DFT results

C$_6$GeSi$_5$ [P3m1] by DFT-PBE → frequency of the lowest Γ-point optical mode (negative values denote imaginary frequencies) 120.4 1/cm, average high-frequency dielectric constant 7.251, isotropically averaged refractive index n(λ → ∞) 2.693, signed birefringence (n$_ε$ − n$_ω$) 0.052
orthorhombic GeS [Pnma] by GW (G0W0 from PBE) → theoretical minimum direct energy gap 1.562 eV [measured: smallest direct gap = 1.6 eV (single crystal, room-temperature absorption)]
Al$_2$C$_3$Ti$_5$ [R$\bar{3}$m], -1% uniaxial strain along [0001] by DFT-PBE → average lateral strain 0.168 %
CoMnPr [Ima2] by DFT-PBE (remark: doubtful: the run may have ended in a false, metastable or unconverged electronic or spin state) → spin polarization near the Fermi level 19.76 %